Calculated properties

We ran N12 on RbVBr6 (C2/m, monoclinic) and found that its computed energy band gap is 0.38 eV. When Zr2PdAu3 (P4mm) is calculated with HSE, the computed energy band gap is 0.00 eV. We ran evGW0@r2SCAN on lead antimonate (Imma, orthorhombic) and found that its computed energy band gap is 3.28 eV. When 6H-silicon carbide (P6_3mc, hexagonal) (+1.6% isotropic strain within the (0001) plane) is calculated with GW (G₀W₀@HSE06), the computed energy band gap is 3.07 eV. In the lab, unstrained SiC (6H, P63mc) shows a band gap of 2.86 eV (298 K, indirect). When Mg2Si2PSbAs2 (C2) (+1.5% biaxial strain in the (001) plane) is calculated with DD-RSH-CAM, the computed energy band gap is 1.63 eV. We ran HSE on InAl3AsSb3 (Cm, monoclinic) and found that its computed energy band gap is 1.01 eV. When HgPtCl6 (C2/m) is calculated with RS-DDH, the computed energy band gap is 3.12 eV. We ran HSE on Pt7Ni2 (P-31m) (at 7.5 GPa) and found that its computed energy band gap is 0.00 eV. We ran SCAN+rVV10 on FrLaS2 (P6_3/mmc, hexagonal) (in the unit cell of FrLuS2) and found that its computed energy band gap is 2.38 eV. When GeSbO2I (I4mm, tetragonal) is calculated with HSE, the computed energy band gap is 2.04 eV. We ran HISS on Nb2Ru (I4/mcm, tetragonal) and found that its computed energy band gap is 0.00 eV. We ran r2SCAN+D3(BJ) on Ta2NbVS8 (Pmm2, orthorhombic) and found that its computed energy band gap is 0.00 eV. We ran HSE on Sn2GePb5 (Pm) (+4.5% biaxial strain in the (001) plane, other dimensions held) and found that its computed energy band gap is 0.00 eV. We ran evGW0@r2SCAN on Ga3ScO6 (R-3, rhombohedral) and found that its computed energy band gap is 4.73 eV. When ferroelectric lithium niobate (R3c, rhombohedral) is calculated with LAK, the computed energy band gap is 4.10 eV. Experimentally, it has an optical gap of 3.8 eV (single crystal, onset of fundamental absorption, approximate). When WMoS4 (P-6m2) (+3% biaxial strain in the (0001) plane) is calculated with HSE06+D3(BJ), the computed energy band gap is 0.73 eV. In the lab, unstrained WMoS4 (alloy, P63/mmc) shows a band gap of 1.4 eV (photoluminescence at ambient conditions). We ran GGA-PBEsol on BaCaGa4O8 (Imm2, orthorhombic) (under 15 GPa pressure) and found that its computed energy band gap is 3.35 eV. We ran HSE on BeZn3S4 (P-43m, cubic) (+0.8% strain applied along the [001] axis) and found that its computed energy band gap is 3.99 eV. We ran N12 on TiMo7 (P4/mmm, tetragonal) (-1% isotropic strain within the (001) plane) and found that its computed energy band gap is 0.00 eV. We ran PBEsol0 on InAl2As2Bi (P3m1, trigonal) and found that its computed energy band gap is 0.82 eV. When BaPbF4 (P4/mmm, tetragonal) is calculated with HSE, the computed energy band gap is 5.32 eV. When MgHgZnSe3 (P3m1) (-2% biaxial strain in the (11-20) plane) is calculated with AM05, the computed energy band gap is 0.28 eV. We ran HSE on YScAg4 (C2/m, monoclinic) (+1% isotropic strain within the (010) plane) and found that its computed energy band gap is 0.00 eV. We ran GW (G₀W₀@r2SCAN) on NaLiCdO2 (C2/m, monoclinic) and found that its computed energy band gap is 2.64 eV. When In4AlAs4Sb (R3m) is calculated with r2SCAN+D4, the computed energy band gap is 0.00 eV. We ran HSE03 on Si3C (R3m, rhombohedral) and found that its computed energy band gap is 0.00 eV. When Au2Ag8InSb (C2/m) is calculated with r²SCAN, the computed energy band gap is 0.00 eV. We ran HISS on rock-salt zinc oxide (Fm-3m, cubic) (-1.5% [111] uniaxial strain, lateral dimensions fixed) and found that its computed energy band gap is 3.90 eV. Experiment gives unstrained ZnO (hexagonal) a band gap of 3.3 eV (4 K, direct). We ran HSE on ScPdAgZn (Imm2, orthorhombic) and found that its computed energy band gap is 0.00 eV. When C40 chromium disilicide (-1% isotropic strain within the (0001) plane) is calculated with DD-r2SCANH, the computed energy band gap is 0.85 eV. In the lab, unstrained CrSi2 (C40, P6222) shows a band gap of 0.35 eV (thermal gap, resistivity and Hall effect). We ran PBEsol+DMFT on CoNiTe4 (P2/m, monoclinic) and found that its computed energy band gap is 0.00 eV. When Ga2Al2AsSb3 (R3m, rhombohedral) is calculated with MS-B86bl, the computed energy band gap is 0.00 eV.